DFT results

[r²SCAN] Fe4Co3 (I4/mmm, no. 139): near-Fermi-level density of states (DOS, window half-width ≈ 0.2 eV) = 0.389 states/eV per atom, electron spin polarization in an energy window around E_F = -32.90 %, largest local magnetic moment (spin contribution) = 3.076 Bohr magnetons
[MACE-MPA-0+D3(BJ) (machine-learned potential)] YGe2TaO8 (I-4, no. 82), neutral Ta-on-Ge antisite defect (site 1 of 2), 24-atom cell, from the pure elements: defect formation enthalpy ΔH_f = -3.71 eV
[HSEsol] (100)-oriented BaPd2InGe surface (P4/nmm, no. 129), 6.7 Å film: near-Fermi-level density of states (DOS, window half-width ≈ 0.2 eV) = 0.434 states/eV per atom
[HSE06] La4O (R-3m, no. 166), O-site N, 1 in 7 (remark: doubtful: it includes the strain energy of another functional's geometry): ΔE_sub = 3.13 eV
[GGA-PBEsol] InAl3P2Sb2 (Cm, no. 8): atomic volume = 25.9 Å^3/atom
[r²SCAN] cubic perovskite SrFeO3 (Pm-3m), K substituting for Sr, 1 in 8: ΔE_sub = 4.37 eV
[LC-ωPBE] V5S8 (C2/m), Te substituting for S (site 2 of 3), 1 in 16: theoretical max. energy gap near E_F = 4.995 eV, theoretical electronic gap between occupied and empty levels = 4.995 eV, total spin moment m_s of the cell = 18 Bohr magnetons, largest local magnetic moment (spin contribution) = 1.926 Bohr magnetons
[GGA-PBEsol] BaSr4O5 (C2/m, no. 12) (remark: without LO-TO splitting): highest-frequency Γ mode without LO–TO splitting = 402 cm-1
[HSE06] LiCu8 (C2/m): atomic volume = 12.1 Å^3/atom
[HSE06] sphalerite-type cadmium telluride, Te-site Si, 12.5% Si: theoretical max. energy gap near E_F = 0.690 eV, theoretical electronic gap between occupied and empty levels = 0.000 eV, total spin moment m_s of the cell = 2 Bohr magnetons, largest local magnetic moment (spin contribution) = 0.384 Bohr magnetons [measured: undoped CdTe (F-43m): band gap 1.44 eV]
[HSE06] δ-NbNi3: theoretical electronic band gap = 0.00 eV
[GGA-PBEsol] (100)-oriented Ta2VO6 surface (P4_2/mnm, no. 136), 7.1 Å film (remark: not the ground state): E_vac − E_F = 4.87 eV